Hf4ZrS4Se6, sheet; TASK; calculated largest eigenvalue gap in the neighborhood of the Fermi level: 1.568 eV; calculated HOMO-LUMO energy gap ΔEHL: 1.568 eV
Al2S2Se (I4_1md), neutral Se on the S site, 40-atom cell; HSE06; calculated largest eigenvalue gap in the neighborhood of the Fermi level: 3.835 eV; calculated HOMO-LUMO energy gap ΔEHL: 3.835 eV
γ-TaNO, Ge replacing Ta (next to 3 N and 3 O), 1 in 12; HSE06; calculated largest eigenvalue gap in the neighborhood of the Fermi level: 1.736 eV; calculated HOMO-LUMO energy gap ΔEHL: 1.736 eV; net spin magnetic moment per cell: 1 Bohr magnetons; largest local spin magnetic moment μ_spin: 0.601 Bohr magnetons; vs experiment: undoped TaNO (C2/m): optical gap = 2.15 eV (roughly, at an unstated temperature)
SbS (P-3m1); r2SCANh; calculated largest eigenvalue gap in the neighborhood of the Fermi level: 0.374 eV; calculated HOMO-LUMO energy gap ΔEHL: 0.374 eV
ZrS2I2, freestanding sheet; HSE06; calculated largest eigenvalue gap in the neighborhood of the Fermi level: 2.406 eV; calculated HOMO-LUMO energy gap ΔEHL: 2.406 eV
GaAl5PAs5 (Pmm2), neutral Al on the As site (site 5 of 5), 24-atom cell; r2SCAN+D4 (remark: doubtful: the moment doesn't fit the electron count, so bands are partly filled on this k-mesh); calculated largest eigenvalue gap in the neighborhood of the Fermi level: 0.337 eV; calculated HOMO-LUMO energy gap ΔEHL: 0.000 eV
AgCNS (Pnnm), Se replacing S, 1 in 16; DD-PBE0; calculated largest eigenvalue gap in the neighborhood of the Fermi level: 4.471 eV; calculated HOMO-LUMO energy gap ΔEHL: 4.471 eV; vs experiment: AgCNS (C2/c): band gap = 3.4 eV (powder, nanostructure, diffuse reflectance)
trirutile Ta2VO6, C replacing O (site 1 of 2), 1 in 24; r2SCAN (remark: not the ground state); calculated largest eigenvalue gap in the neighborhood of the Fermi level: 0.275 eV; calculated HOMO-LUMO energy gap ΔEHL: 0.000 eV
mercury indium sulfide (I4_1/amd), neutral missing In atom, 28-atom cell; HSE06; calculated largest eigenvalue gap in the neighborhood of the Fermi level: 0.359 eV; calculated HOMO-LUMO energy gap ΔEHL: 0.000 eV; net spin magnetic moment per cell: 3 Bohr magnetons; largest local spin magnetic moment μ_spin: 0.457 Bohr magnetons; vs experiment: undoped HgIn2S4 (spinel, Fd-3m): band gap = 2.0 eV (300 K, direct, optical)
CsLiCdO2 (C2/m), neutral missing Cd atom, 30-atom cell; HSE12s; calculated largest eigenvalue gap in the neighborhood of the Fermi level: 1.395 eV; calculated HOMO-LUMO energy gap ΔEHL: 0.349 eV; net spin magnetic moment per cell: 2 Bohr magnetons; largest local spin magnetic moment μ_spin: 0.848 Bohr magnetons
CsAgCdTe2 (I-4m2), Bi replacing Te, 10% Bi; HSE12s; calculated largest eigenvalue gap in the neighborhood of the Fermi level: 0.914 eV; calculated HOMO-LUMO energy gap ΔEHL: 0.605 eV; net spin magnetic moment per cell: 1 Bohr magnetons; largest local spin magnetic moment μ_spin: 0.298 Bohr magnetons
Cs3RhF6 (R-3); r2SCAN; calculated largest eigenvalue gap in the neighborhood of the Fermi level: 2.764 eV; calculated HOMO-LUMO energy gap ΔEHL: 2.764 eV
ZnBi2F8 (C2/m), S replacing F (next to 1 Bi and 1 Zn), 1 in 32; HSE06; calculated largest eigenvalue gap in the neighborhood of the Fermi level: 2.598 eV; calculated HOMO-LUMO energy gap ΔEHL: 2.598 eV; net spin magnetic moment per cell: 1 Bohr magnetons; largest local spin magnetic moment μ_spin: 0.665 Bohr magnetons
La3BiO7 (Cmcm), Ca replacing La (7-fold site), 1 in 12; HSEsol; calculated largest eigenvalue gap in the neighborhood of the Fermi level: 1.546 eV; calculated HOMO-LUMO energy gap ΔEHL: 1.546 eV; net spin magnetic moment per cell: 1 Bohr magnetons; largest local spin magnetic moment μ_spin: 0.811 Bohr magnetons
cesium strontium fluoride (Pm-3m), Ba replacing Sr, 1 in 8; DD-r2SCANH; calculated largest eigenvalue gap in the neighborhood of the Fermi level: 11.18 eV; calculated HOMO-LUMO energy gap ΔEHL: 11.18 eV
La4Ti3O12 (R-3), Sn substituting for La (6-fold site), 1 in 8; r2SCAN+D3(BJ); calculated largest eigenvalue gap in the neighborhood of the Fermi level: 1.864 eV; calculated HOMO-LUMO energy gap ΔEHL: 0.560 eV; vs experiment: undoped La4Ti3O12 (R-3): band gap = 3.95 eV (powder, diffuse reflectance onset)